Computed values

| Formula | Symmetry | System | Theory | Remark | Result | experiment |
|---|---|---|---|---|---|---|
| In$_3$GaSe$_3$S | - | two-dimensional crystal, -1.2% equibiaxial in-plane strain | PBE | - | hole mass (harmonic mean over directions) 0.293 m_e | - |
| lead zirconate titanate 50/50 | Amm2, #38 | uniaxially strained by +2% along [010] | PBE | doubtful | hole mass (harmonic mean over directions) 0.636 m_e | - |
| YLuO$_3$ | P3m1, #156 | - | PBEsol | doubtful | hole mass (harmonic mean over directions) 0.800 m_e | - |
| Al$_3$B$_3$N$_5$P | P3m1, #156 | - | r²SCAN+D3(BJ) | - | hole mass (harmonic mean over directions) 0.281 m_e | - |
| Li$_2$BiNbO$_6$ | R3, #146 | - | PBE | doubtful | hole mass (harmonic mean over directions) 2.842 m_e | - |
| Al$_3$SbPAs | P3m1, #156 | - | PBE | - | hole mass (harmonic mean over directions) 0.243 m_e; shear modulus (Hill average) 36.94 GPa; Young's modulus (Hill average) 92.76 GPa; elastic constant C11 117.8 GPa; elastic constant C12 37.52 GPa | - |
| PbBr2 | R-3m | - | rev-vdW-DF2 | doubtful | hole mass (harmonic mean over directions) 0.958 m_e | - |
| Mg2SnHfO6 | R3 | - | PBEsol | - | hole mass (harmonic mean over directions) 1.852 m_e | - |
| Bi$_2$InGaO$_6$ | P-6m2, #187 | 1.5 GPa | PBEsol | - | hole mass (harmonic mean over directions) 1.308 m_e | - |
| barium difluoride | Pnma, #62 | same cell size and shape as PbF$_2$ | LDA | doubtful | hole mass (harmonic mean over directions) 1.971 m_e | - |
| Al4GeO8 | C2/m | - | PBEsol | - | hole mass (harmonic mean over directions) 4.201 m_e | - |
| Bi2PbSnO6 | Pmm2 | - | SCAN | doubtful | hole mass (harmonic mean over directions) 1.072 m_e | - |
| Ga$_2$Te$_2$ClI | - | two-dimensional crystal, +1.5% equibiaxial in-plane strain | PW91 | - | hole mass (harmonic mean over directions) 0.411 m_e | - |
| Sn$_2$SSe$_3$ | P-3m1, #164 | under biaxial strain of -0.5% in the (0001) plane | GLLB-SC | - | hole mass (harmonic mean over directions) 0.572 m_e | - |
| CsLiZnF$_4$ | P4/mmm, #123 | 6 GPa | PBE | - | hole mass (harmonic mean over directions) 1.454 m_e | - |
| titanium(IV) oxide | P6$_4$22, #181 | under biaxial strain of -2% in the (0001) plane | LDA | - | hole mass (harmonic mean over directions) 1.594 m_e; energy relative to the unstrained cell 3.105 meV/atom; mean in-plane stress, positive in tension -1.326 GPa | unstrained TiO2 (anatase, I41/amd): hole mass 0.8 m_e |
| PbSnSSe | Pm | -1% biaxial strain in the (001) plane | LDA | - | hole mass (harmonic mean over directions) 0.322 m_e | - |
| Al$_3$SbAs$_2$ | P3m1, #156 | ε$_{biax}$ = -4.5% in the (0001) plane, all other strains zero | GLLB-SC | - | hole mass (harmonic mean over directions) 0.274 m_e | - |
| 2H-zinc monosulfide | - | - | r²SCAN | - | hole mass (harmonic mean over directions) 0.478 m_e; melting point 1804 K | hole mass 0.49 m_e (in the basal plane, top); ZnS (phase not stated): melting point 1775 °C |
| Mg$_3$Zn$_3$S$_5$Se | P3m1, #156 | uniaxially strained by -2.25% along [11-20], zero transverse strain | LAK | - | hole mass (harmonic mean over directions) 0.523 m_e | - |
| Ge$_2$SSe | P2$_1$/m, #11 | uniaxially strained by -0.8% along [100] | rev-vdW-DF2 | - | hole mass (harmonic mean over directions) 0.454 m_e; energy relative to the unstrained cell 0.139 meV/atom; uniaxial stress, positive in tension -0.173 GPa | - |
| MgZn$_2$Se$_3$ | Imm2, #44 | - | PBE+D3 | - | hole mass (harmonic mean over directions) 0.312 m_e | - |
| PtZrTiS$_6$ | - | two-dimensional crystal | GFN1-xTB (tight binding) | - | hole mass (harmonic mean over directions) 0.678 m_e | - |
| GST-124 | - | two-dimensional crystal | PBEsol | - | hole mass (harmonic mean over directions) 0.236 m_e | - |
| CdZn$_5$O$_6$ | Cm, #8 | under biaxial strain of +2.4% in the (100) plane | AM05 | - | hole mass (harmonic mean over directions) 0.351 m_e; energy relative to the unstrained cell 7.099 meV/atom; mean in-plane stress, positive in tension 3.776 GPa | - |
| Ag$_2$LiScCl$_6$ | Fm-3m, #225 | 1.5 GPa | AM05 | - | hole mass (harmonic mean over directions) 1.307 m_e | - |
| PbCd$_3$S$_2$Se$_2$ | Cm, #8 | ε$_{biax}$ = +2% in the (100) plane, all other strains zero | PBEsol | doubtful | hole mass (harmonic mean over directions) 0.774 m_e | - |
| K$_4$AgAuBi$_2$ | C2/m, #12 | under biaxial strain of +0.5% in the (100) plane | PBE+D3(BJ) | doubtful | hole mass (harmonic mean over directions) 1.338 m_e | - |
| niobyl arsenate | P4/nmm, #129 | same cell size and shape as NbPO$_5$ | r²SCAN | doubtful | hole mass (harmonic mean over directions) 1.840 m_e | - |
| anhydrous beryllium sulfate | I-4, #82 | - | LDA | doubtful | hole mass (harmonic mean over directions) 4.748 m_e | - |
| Ca$_3$PbF$_8$ | Cmmm, #65 | - | PBE | doubtful | hole mass (harmonic mean over directions) 4.554 m_e | - |
| SnGeSi$_2$O$_8$ | Imm2, #44 | - | PBE | - | hole mass (harmonic mean over directions) 1.452 m_e | - |